Simulation summary

## monoclinic WMoS2Se2 (Cm, monoclinic)
HSE03 results
calculated band gap Eg: 1.2 eV
experimental value: WMoS2Se2 (alloy, P63/mmc): optical gap = 1.74 eV (nanostructure, UV-Vis absorbance)

## SnSi2CGe2 (P3m1), As substituting for Ge (3-fold site), under -2% of biaxial strain in the (0001) plane (on the ordered crystal's own axes), 1 in 8
MACE-MPA-0 (machine-learned potential) results
substitution energy: -0.2 eV

## rhombohedral MnSbS3 (R-3, rhombohedral)
PBEsol results
largest on-site spin moment: 2.799 μ_B

## TiNbO4 (P21/c), (001) surface, 5.1 Å film
MACE-MPA-0 (machine-learned potential) results
E_surf: 0.7 J/m²

## trigonal TaMoCN (P3m1, trigonal), (11-20) face, 8.7 Å thick
PET-OMat-S (machine-learned potential) results
E_surf: 2.1 J/m²

## trigonal elemental selenium (P3121, trigonal), I on a lattice site (ISe), 1 out of 27
PET-OMat-S+D3(BJ) (machine-learned potential) results
substitution energy: 0.2 eV

## monoclinic yttrium orthotantalate (P2/c, monoclinic), (010) face, 10.7 Å thick
LDA results
electron affinity: 3.7 eV

## trigonal Sc2Ge2Se5 (P-3m1, trigonal), atomically thin sheet, 2L
LDA results
valence band maximum below the vacuum level: 6.1 eV

## trigonal copper indium selenide (P3m1, trigonal), In-site Cd (CdIn), ε_biaxial = +1%, strain plane (0001) in the ordered-cell basis, Cd doping level 11.1%
PBEsol results
calculated energy separation between the highest filled and lowest empty states: 0.000 eV

## trigonal PdInSn2 (P-3m1, trigonal), (11-20) face, 8.9 Å thick
PBE results
remark: doubtful: it includes the strain energy of another functional's geometry
E_surf: 0.5 J/m²

## rhombohedral PbSnSSe (R3m, rhombohedral)
MACE-MPA-0 (machine-learned potential) results
bulk elastic modulus: 45 GPa

## hexagonal Na3I2Br (P-6m2, hexagonal), (11-20) face, 8.6 Å thick
PBEsol results
electron affinity: 2.6 eV

## hexagonal diamond elemental tin (P63/mmc, hexagonal), (0001) face, 11.3 Å layer with hydrogen surface passivation
PBE+D3(BJ) results
remark: doubtful
DOS near EF (about ±0.2 eV): 0.021 states/eV per atom

## orthorhombic ordered Si0.5Sn0.5 (Amm2, orthorhombic), (010) face, 10.7 Å layer with hydrogen surface passivation
PBE results
valence band maximum below the vacuum level: 4.1 eV

## orthorhombic Ge5Si (Imm2, orthorhombic)
PBE results
calculated minimum direct energy gap: 0.481 eV

## Cs2SnI6 (Fm-3m), (111) surface, 20.0 Å film
PBE results
calculated minimum direct energy gap: 0.293 eV